DFT results

Q: What does PET-MAD-S 1.6 (machine-learned potential) give for triclinic Ag<sub>2</sub>AlAsS<sub>4</sub> (P1, #1) (+2.4% equibiaxial strain in (001)) (remark: without LO-TO splitting)?
A: The highest zone-center phonon is 500 cm-1.

Q: What does HSE give for tetragonal Mg<sub>2</sub>ZrPt<sub>4</sub>Ge (P4/mmm, #123) (remark: without LO-TO splitting)?
A: The highest zone-center phonon is 325 cm-1.

Q: What does CHGNet 0.3.0 (machine-learned potential) give for tetragonal AlGe<sub>2</sub>Sb (I-42d, #122) (+0.8% equibiaxial strain in (001)) (remark: doubtful: it relaxed to a cell whose proportions differ from the given one's by over 8%; without LO-TO splitting)?
A: The highest zone-center phonon is 307 cm-1.

Task: estimate the MACE-MPA-0 (machine-learned potential) result for rhombohedral Pb<sub>4</sub>HgS<sub>3</sub>Se<sub>2</sub> (R3m, #160) (remark: without LO-TO splitting).
Answer: highest zone-center phonon 239 cm-1

Q: What does GGA-PBEsol give for hexagonal AgCuGa<sub>2</sub>O<sub>4</sub> (P-6m2, #187) (-3.6% (0001) biaxial strain, out-of-plane dimension fixed) (remark: without LO-TO splitting)?
A: The highest zone-center phonon is 773 cm-1.

Task: estimate the PET-OMat-S (machine-learned potential) result for tetragonal TiRhAl<sub>5</sub> (P4/mmm, #123) (remark: without LO-TO splitting).
Answer: highest zone-center phonon 358 cm-1

Task: estimate the MACE-MPA-0 (machine-learned potential) result for monoclinic Ba<sub>2</sub>SnPbO<sub>6</sub> (C2/m, #12) ([100] axis strained by +2%, remaining dimensions unchanged) (remark: without LO-TO splitting).
Answer: highest zone-center phonon 612 cm-1

Q: What does HSE give for HfTeH2 (Pmn21) (remark: without LO-TO splitting)?
A: The highest zone-center phonon is 1340 cm-1.

Q: What does PET-OMat-S (machine-learned potential) give for orthorhombic ZnPt<sub>2</sub>In (Pmm2, #25) (same cell size and shape as MgPt<sub>2</sub>In) (remark: without LO-TO splitting)?
A: The highest zone-center phonon is 165 cm-1.

Q: What does rVV10 give for BaSb2O4 (R-3m) (remark: without LO-TO splitting)?
A: The highest zone-center phonon is 702 cm-1.

Q: What does r²SCAN give for cubic La<sub>3</sub>CoSn (Pm-3m, #221) (remark: without LO-TO splitting)?
A: The highest zone-center phonon is 122 cm-1.

Q: What does r²SCAN give for Heusler TiPd<sub>2</sub>In (remark: without LO-TO splitting)?
A: The highest zone-center phonon is 186 cm-1.

Task: estimate the GGA-PBEsol result for orthorhombic Sc<sub>3</sub>Pt<sub>2</sub>Al (Immm, #71) (-3% (001) biaxial strain, out-of-plane dimension fixed) (remark: without LO-TO splitting).
Answer: highest zone-center phonon 409 cm-1

Task: estimate the GGA-PBEsol result for tetragonal Ga<sub>2</sub>Al<sub>3</sub>Bi<sub>5</sub> (I-4m2, #119) (same cell size and shape as Ga<sub>2</sub>Al<sub>3</sub>Sb<sub>5</sub>) (remark: without LO-TO splitting).
Answer: highest zone-center phonon 338 cm-1

Q: What does rVV10 give for monoclinic Mo<sub>4</sub>S<sub>7</sub>Se (Cm, #8) (remark: without LO-TO splitting)?
A: The highest zone-center phonon is 441 cm-1.

Task: estimate the HSE03 result for orthorhombic Cu<sub>3</sub>Zn<sub>2</sub>Al (Cmmm, #65) (remark: without LO-TO splitting).
Answer: highest zone-center phonon 284 cm-1

Task: estimate the r²SCAN result for trigonal InGa<sub>5</sub>Sb<sub>6</sub> (P3m1, #156) (-3% equibiaxial strain in (10-10)) (remark: doubtful: differences from other cells or methods may come from unequal k-meshes, smearings or other settings; without LO-TO splitting).
Answer: highest zone-center phonon 234 cm-1

Q: What does EAM (force field) give for orthorhombic W<sub>2</sub>Co<sub>3</sub>Al (Cmmm, #65) (-2.4% equibiaxial strain in (001)) (remark: doubtful: it relaxed to a cell whose proportions differ from the given one's by over 8%; without LO-TO splitting)?
A: The highest zone-center phonon is 319 cm-1.

Task: estimate the HSE result for orthorhombic RbAgO<sub>2</sub> (Pmmm, #47) (same cell size and shape as KAgO<sub>2</sub>) (remark: without LO-TO splitting).
Answer: highest zone-center phonon 618 cm-1

Task: estimate the PBEsol+D4 result for trigonal RbNaTeI<sub>6</sub> (P312, #149) (remark: without LO-TO splitting).
Answer: highest zone-center phonon 174 cm-1

Task: estimate the GGA-PBEsol result for orthorhombic Mg<sub>3</sub>Se<sub>2</sub>Te (Imm2, #44) (remark: without LO-TO splitting).
Answer: highest zone-center phonon 289 cm-1

Q: What does r²SCAN give for tetragonal CdSnZn<sub>2</sub>Te<sub>4</sub> (I-4, #82) (under uniaxial strain of -0.75% in the [001] direction) (remark: without LO-TO splitting)?
A: The highest zone-center phonon is 171 cm-1.

Task: estimate the DFT-LDA result for YTaO4 (I-4m2) (remark: without LO-TO splitting).
Answer: highest zone-center phonon 722 cm-1
Measurements on YTaO4 (C2/c) find a highest zone-centre phonon of 825 cm⁻¹ (powder, Raman at room temperature).

Task: estimate the MACE-MPA-0 (machine-learned potential) result for Sc2In2AlN5 (R3m) (remark: without LO-TO splitting).
Answer: highest zone-center phonon 599 cm-1